Cd3Zn3S5Te [P3m1] by PBEsol → unit-cell parameter a 3.996 Å, c lattice constant 20.08 Å
In2SeS [Pm], arsenic at the sulfur position (site 2 of 2), 1 out of 8 by r²SCAN+D3(BJ) → unit-cell parameter a 6.888 Å, b 3.979 Å, c lattice constant 8.531 Å, mean dopant-site bond length (CN = 3) 2.590 Å, volume change per atom 0.067 %
WMoS4 [R3m], arsenic at the sulfur position (site 3 of 4), 1 out of 16 by PBE+D3(BJ) → unit-cell parameter a 3.172 Å, c lattice constant 35.40 Å, mean dopant-site bond length (CN = 3) 2.525 Å, volume change per atom -0.802 %
TiNbS4 [Cmmm] by PBEsol → unit-cell parameter a 8.313 Å, b 8.426 Å, c lattice constant 3.319 Å
Hf3ZrCN3 [R3m], boron at the carbon position, 1 out of 4 by PBEsol → unit-cell parameter a 3.221 Å, c lattice constant 31.52 Å, mean dopant-site bond length (CN = 6) 2.289 Å, volume change per atom 0.727 %
half-Heusler LaPtBi [F-43m] by r2SCAN → unit-cell parameter a 6.938 Å [experiment: a = 6.867 Å]
Mg2TiGeO6 [R3], Bi substituting for Ti, 1 in 4 by LDA → unit-cell parameter a 5.043 Å, c lattice constant 13.60 Å, mean dopant-site bond length (CN = 6) 2.198 Å, volume change per atom 2.750 %
CuAu-ordered InGaP2 [P-4m2], Si substituting for P, 1 in 16 by PBEsol → unit-cell parameter a 3.987 Å, c lattice constant 5.710 Å, mean dopant-site bond length (CN = 4) 2.455 Å, volume change per atom 0.394 %
hedenbergite (CaFeSi2O6) by PBEsol → unit-cell parameter a 9.937 Å, b 8.839 Å, c lattice constant 5.182 Å, β (conventional cell) 103.8 ° [experiment: a = 9.845, b = 9.029, c = 5.245 Å (single crystal, 298 K, single-crystal X-ray diffraction, on the paper's own axes)]
indium(I) tetrafluoroborate (InBF4) [Pnma] by PBE → unit-cell parameter a 9.262 Å, b 5.794 Å, c lattice constant 7.482 Å [experiment: a = 9.173, b = 5.727, c = 7.349 Å (diffraction, on the paper's own axes)]
TaWS2Se2 [P3m1], phosphorus at the sulfur position (next to 3 Ta), 1 out of 8 by PBE+D3(BJ) → unit-cell parameter a 3.292 Å, c lattice constant 12.34 Å, mean dopant-site bond length (CN = 3) 2.439 Å, volume change per atom -0.028 %
SrZrAl2Ge2 [Imm2] by PBE → unit-cell parameter a 4.133 Å, b 4.247 Å, c lattice constant 14.64 Å, theoretical density 4.885 g/cm³, average nearest-neighbor distance 2.646 Å, minimum nearest-neighbour distance 2.355 Å
NbVN2 [Pmm2] by r2SCAN → unit-cell parameter a 2.769 Å, b 2.860 Å, c lattice constant 4.923 Å
InGa4PAs4 [Cm], zinc at the gallium position (site 2 of 4), dopant: Zn, 12.5% by PBE → unit-cell parameter a 13.54 Å, b 4.049 Å, c lattice constant 10.04 Å, mean dopant-site bond length (CN = 4) 2.444 Å, volume change per atom -0.524 %
HgZnS2 [P3m1], indium at the zinc position, 1 out of 9 by r2SCAN → unit-cell parameter a 4.006 Å, c lattice constant 6.682 Å, mean dopant-site bond length (CN = 4) 2.580 Å, volume change per atom 2.515 %
In2GaAs3 [P3m1] by PBEsol → unit-cell parameter a 4.197 Å, c lattice constant 20.79 Å
KBiS2 [R-3m] by PBEsol → unit-cell parameter a 4.086 Å, c lattice constant 21.99 Å, theoretical density 4.891 g/cm³, average nearest-neighbor distance 2.914 Å, minimum nearest-neighbour distance 2.833 Å [experiment: a = 4.13, c = 22.095 Å (293 K, synchrotron powder diffraction)]
Hf2Nb2CN3 [Pm], O substituting for N (site 1 of 3), under -0.75% of biaxial strain in the (001) plane ({0001} on the underlying hexagonal axes), 8.33% O by PBEsol → unit-cell parameter a 5.434 Å, b 3.126 Å, c lattice constant 5.510 Å, mean dopant-site bond length (CN = 6) 2.330 Å, volume change per atom 0.170 %
Li2Au3Sn [C2/m] by PBE → unit-cell parameter a 9.719 Å, b 4.184 Å, c lattice constant 5.725 Å, theoretical density 11.22 g/cm³, average nearest-neighbor distance 2.803 Å, β (conventional cell) 113.1 °
HfN [Immm] by PBEsol → unit-cell parameter a 3.175 Å, b 3.176 Å, c lattice constant 4.488 Å, theoretical density 14.12 g/cm³, average nearest-neighbor distance 2.244 Å, average distance from Hf to its 6 nearest neighbors 2.245 Å [experiment: HfN (cubic, Fm-3m): density = 13.84 g/cm³ (theoretical)]
Sn2PbSi [P21/m] by r2SCAN → unit-cell parameter a 7.863 Å, b 4.468 Å, c lattice constant 7.874 Å, theoretical density 6.033 g/cm³, average nearest-neighbor distance 2.638 Å, β (conventional cell) 109.8 °
W4Mo3 [I4/mmm] by r2SCAN → unit-cell parameter a 3.161 Å, c lattice constant 22.12 Å, theoretical density 15.38 g/cm³, average nearest-neighbor distance 2.735 Å, minimum nearest-neighbour distance 2.734 Å
sodium lanthanum titanate (NaLaTi2O6) [I-42m] by PBE → unit-cell parameter a 5.467 Å, c lattice constant 7.871 Å, theoretical density 4.992 g/cm³, average nearest-neighbor distance 2.077 Å, minimum nearest-neighbour distance 1.968 Å
NbCo2Al [P4/mmm] by PBE → unit-cell parameter a 2.797 Å, c lattice constant 6.569 Å, theoretical density 7.681 g/cm³, average nearest-neighbor distance 2.523 Å, minimum nearest-neighbour distance 2.472 Å
In5P3Sb2 [R3m], Si substituting for Sb (site 2 of 2), 16.7% Si by PBEsol → unit-cell parameter a 4.285 Å, c lattice constant 53.36 Å, mean dopant-site bond length (CN = 4) 2.540 Å, volume change per atom -2.031 %
Mg2AlNbO6 [R3], silicon at the aluminum position, 1 out of 4 by LDA → unit-cell parameter a 5.005 Å, c lattice constant 13.62 Å, mean dopant-site bond length (CN = 6) 1.818 Å, volume change per atom -0.567 %
double perovskite barium magnesium tungstate by PBE → unit-cell parameter a 8.190 Å, theoretical density 6.999 g/cm³, average nearest-neighbor distance 2.158 Å, average distance from Ba to its 12 nearest neighbors 2.897 Å [experiment: a = 8.098 Å]
L10 NiPt by PBEsol → unit-cell parameter a 2.681 Å, c lattice constant 3.566 Å
LuScTi2O7 [C2], vanadium at the titanium position, dopant: V, 25% by PBEsol → unit-cell parameter a 6.428 Å, b 9.059 Å, c lattice constant 5.163 Å, mean dopant-site bond length (CN = 4) 1.807 Å, volume change per atom -0.673 %
GeSiO4 [P21212] by PBE → unit-cell parameter a 4.236 Å, b 4.682 Å, c lattice constant 5.255 Å
AuGa [Pnma], silicon at the gallium position, dopant: Si, 6.25% by PBE (remark: doubtful: the k-mesh, or the interpolation on it, may be too coarse) → unit-cell parameter a 6.434 Å, b 3.575 Å, c lattice constant 6.422 Å
Si4C [R3m] by r2SCAN → unit-cell parameter a 3.529 Å, c lattice constant 44.28 Å, theoretical density 2.595 g/cm³, average nearest-neighbor distance 2.093 Å, minimum nearest-neighbour distance 1.884 Å